Simulation summary

With rev-vdW-DF2, we obtain for ordered Ga0.5Al0.5Sb0.25As0.75 [P-4m2] (remark: without LO-TO splitting) a highest phonon wavenumber at q = 0 (without LO–TO splitting) of 361 1/cm.

With PBEsol, we obtain for O5 Te1 Zr1 [Amm2] (remark: doubtful: the gap is so narrow that the bands may be inverted) an electron effective mass of 0.71 m₀.

Calculations on a sheet of WSeTe (+2.4% biaxial strain in its plane) with LDA yield a lowest optical phonon frequency at Γ (imaginary shown as negative) of 141.0 1/cm.

With MACE-MPA-0 (machine-learned potential), we obtain for ZrZnSi [P-62m] a second-order elastic constant C44 of 85.62 GPa, a ν_H of 0.285, a longitudinal acoustic velocity (polycrystalline average) of 5.645 km s⁻¹, a transverse acoustic velocity v_T in polycrystalline form of 3.096 km s⁻¹ and a Debye temperature from elastic constants of 400.9 K.

With SevenNet-l3i5+D3(BJ) (machine-learned potential), we obtain for RbNaHI [P4mm] a volume of 33 Å³/atom.

In the lab, FeBr3 (R-3) shows an ordered moment of 4.9 μB (single crystal, for Fe, 4.8 K, single-crystal neutron diffraction). Calculations on FeBr3 [R-3] with LDA (remark: not the ground state) yield a near-Fermi-level density of states (DOS, window half-width ≈ 0.2 eV) of 0.643 states/eV per atom, a degree of spin polarisation around E_F of -3.78 % and a largest local magnetic moment (spin contribution) of 3.731 Bohr magnetons.

With optB88-vdW, we obtain for C1 Pt1 Si1 Sn1 [R3m] (at 16 GPa) a lowest optical phonon frequency at Γ (imaginary shown as negative) of 83.96 1/cm.

Calculations on Si4 Ta1 Ti2 V1 [Pmm2] (+1.5% biaxial strain in the (001) plane) with SevenNet-0 (machine-learned potential) (remark: doubtful: it relaxed to a cell whose proportions differ from the given one's by over 8%) yield an elastic strain energy of 3.899 meV/atom and an average of the two in-plane principal stresses (tension taken as positive) of 2.676 GPa.